{"formula": "cubic Ga₃N₄Sb", "sg": "P4̄3m", "xc": "GFN1-xTB (tight binding)", "volume [Å³/atom]": 13.6}
{"formula": "trigonal AsBInP", "sg": "P3m1", "case": "-0.8% equibiaxial strain in (101̄0)", "xc": "PBEsol", "volume [Å³/atom]": 18.9}
{"formula": "tetragonal Ba₂O₆VZr", "sg": "P4/mmm", "xc": "PET-OMat-S (machine-learned potential)", "volume [Å³/atom]": 14.0}
{"formula": "fcc Ti", "measured": "Ti (P63/mmc): volume = 17.64 Å³/atom (diffraction)", "xc": "PBE", "volume [Å³/atom]": 17.4}
{"formula": "tetragonal SrZrO3", "sg": "I4/mcm", "case": "-3% uniaxial strain along [110]", "measured": "unstrained SrZrO3 (Pnma): volume = 13.79 Å³/atom (diffraction)", "xc": "r2SCAN", "volume [Å³/atom]": 13.7}
{"formula": "orthorhombic ordered GaP₀.₅Sb₀.₅", "sg": "Pmm2", "xc": "r2SCAN", "volume [Å³/atom]": 24.3}
{"formula": "orthorhombic Al₂TaTi", "sg": "Pmmm", "xc": "r2SCAN+rVV10", "volume [Å³/atom]": 16.2}
{"formula": "Ge9Si", "sg": "I-4m2", "case": "-1.2% biaxial strain in the (001) plane", "xc": "GFN1-xTB (tight binding)", "volume [Å³/atom]": 23.8}
{"formula": "tetragonal Ba₃Cl₂In₂O₅", "sg": "I4/mmm", "measured": "volume = 18.64 Å³/atom (diffraction)", "xc": "PBEsol", "volume [Å³/atom]": 18.5}
{"formula": "monoclinic ordered WGe₀.₅Si₁.₅", "sg": "Cm", "case": "uniaxial strain ∥ [001]: +1%", "xc": "PBEsol", "volume [Å³/atom]": 13.8}
{"formula": "cubic F₆LiScTl₂", "sg": "Fm3̄m", "case": "P = 6 GPa", "xc": "r2SCAN", "volume [Å³/atom]": 13.2}
{"formula": "rock-salt CdTe", "measured": "CdTe (F-43m): volume = 34.01 Å³/atom (diffraction)", "xc": "PBEsol", "volume [Å³/atom]": 27.0}
{"formula": "monoclinic ordered In₀.₅Ga₀.₅Sb", "sg": "Cm", "case": "R3m site ordering", "xc": "r2SCAN", "volume [Å³/atom]": 32.1}
{"formula": "cubic AgLiMg₂", "sg": "Fm3̄m", "case": "uniaxial strain ∥ [111]: +0.75%", "xc": "PBEsol", "volume [Å³/atom]": 18.0}
{"formula": "tetragonal ordered Cu₃P₀.₅As₀.₅", "sg": "P4/mmm", "xc": "PBEsol", "volume [Å³/atom]": 12.1}
{"formula": "tetragonal CuNi", "sg": "P4/nmm", "xc": "EAM (force field)", "volume [Å³/atom]": 11.4}
{"formula": "monoclinic Pt₂TaTe₆", "sg": "C2/m", "case": "P = 3 GPa", "xc": "r2SCAN+D3(BJ)", "volume [Å³/atom]": 25.1}
{"formula": "monoclinic ordered NbAs₀.₁₂₅P₀.₈₇₅", "sg": "C2", "case": "-0.75% equibiaxial strain in (001)", "xc": "PBE", "volume [Å³/atom]": 16.0}
{"formula": "tetragonal ordered Ca₀.₅Sr₀.₅ZrO₃", "sg": "P4/mmm", "xc": "rigid-ion Morse (force field)", "volume [Å³/atom]": 14.2}
{"formula": "hexagonal Ge₃Hf₃N₈", "sg": "P6̄", "case": "P = 10 GPa", "xc": "PET-OMat-S (machine-learned potential)", "volume [Å³/atom]": 13.7}
{"formula": "tetragonal AgIn₂Sr", "sg": "P4/mmm", "case": "uniaxial strain ∥ [100]: -1.5%", "xc": "PET-OMat-S (machine-learned potential)", "volume [Å³/atom]": 26.4}
{"formula": "Ge3Si11", "sg": "R3m", "case": "+0.5% uniaxial strain along [0001]", "xc": "revTPSS", "volume [Å³/atom]": 20.8}
{"formula": "tetragonal CoFe₆Pt", "sg": "P4/mmm", "xc": "EAM (force field)", "volume [Å³/atom]": 11.5}
{"formula": "monoclinic H₂NaO₃PTe", "sg": "Cm", "xc": "PBEsol", "volume [Å³/atom]": 15.0}